{"compound": "CdSnBi2", "space_group": "I-42d", "method": "r2SCAN meta-GGA", "theoretical bandgap [eV]": 0.00}
{"compound": "Sr3SiO5", "space_group": "I4/mcm", "method": "HSE06 hybrid DFT", "theoretical bandgap [eV]": 5.64}
{"compound": "SmOI", "space_group": "P4/nmm", "method": "HSE06+D3", "remark": "4f levels left out", "theoretical bandgap [eV]": 4.56}
{"compound": "MnZrO3", "space_group": "R3c", "method": "HSE06 hybrid DFT", "theoretical bandgap [eV]": 4.63}
{"compound": "SnGe4O9", "space_group": "P321", "method": "HSE06 hybrid DFT", "theoretical bandgap [eV]": 4.42}
{"compound": "Rh3TlSnS2", "space_group": "R-3m", "method": "HSE06 hybrid DFT", "theoretical bandgap [eV]": 0.37}
{"compound": "BaSr2MgSi2O8", "space_group": "P-3m1", "method": "G0W0 with spin-orbit coupling", "theoretical bandgap [eV]": 7.85}
{"compound": "HfTi3N", "space_group": "Pmn21", "method": "r2SCAN meta-GGA", "theoretical bandgap [eV]": 0.00}
{"compound": "Au2GaAlSe4", "space_group": "I-4", "method": "G0W0 with spin-orbit coupling", "theoretical bandgap [eV]": 0.62}
{"compound": "LaScCu4", "space_group": "P6/mmm", "method": "r2SCAN meta-GGA", "theoretical bandgap [eV]": 0.00}
{"compound": "LaSc15In16S48", "space_group": "P1", "method": "HSE06+D3", "theoretical bandgap [eV]": 2.63}
{"compound": "cubic Na3PSe4", "space_group": "I-43m", "method": "HSE06 hybrid DFT", "theoretical bandgap [eV]": 2.01}
{"compound": "Nd2MgIr2", "space_group": "Immm", "method": "r2SCAN meta-GGA", "remark": "4f levels left out", "theoretical bandgap [eV]": 0.00}
{"compound": "ErCu4Au", "space_group": "F-43m", "method": "r2SCAN meta-GGA", "remark": "4f levels left out", "theoretical bandgap [eV]": 0.00}
{"compound": "clinopyroxene CaMgSi2O6", "method": "HSE06 hybrid DFT", "theoretical bandgap [eV]": 7.08}
{"compound": "wurtz-kesterite Ag2ZnSiS4", "method": "DD-RSH-CAM with spin-orbit coupling", "theoretical bandgap [eV]": 3.56, "measured": "band gap = 3.28 eV (monoclinic, direct)"}
{"compound": "Ba3Fe2O6", "space_group": "R-3c", "method": "r2SCAN+U", "theoretical bandgap [eV]": 3.15}
{"compound": "Cu2GeSe2S", "space_group": "Cc", "method": "HSE06 hybrid DFT", "theoretical bandgap [eV]": 0.66}
{"compound": "(NO2)8Rh(AsF6)7F6", "space_group": "P-1", "method": "r2SCAN+rVV10", "theoretical bandgap [eV]": 0.52}
{"compound": "Ba2Lu2O5", "space_group": "Pbam", "method": "HSE06 hybrid DFT", "theoretical bandgap [eV]": 4.38}
{"compound": "X2-Sc2SiO5", "method": "an optimally tuned hybrid", "theoretical bandgap [eV]": 7.49}
{"compound": "Sr-åkermanite (Sr2MgSi2O7)", "method": "HSE06 hybrid DFT", "theoretical bandgap [eV]": 6.32, "measured": "optical gap = 7.29 eV (powder, 10 K, host exciton peak in synchrotron VUV excitation spectrum)"}
{"compound": "CsAsBr4", "space_group": "P-1", "method": "r2SCAN+rVV10", "theoretical bandgap [eV]": 2.93}
{"compound": "ordered Sr0.8Ca0.2O", "space_group": "I4/m", "method": "HSE06 hybrid DFT", "theoretical bandgap [eV]": 4.88}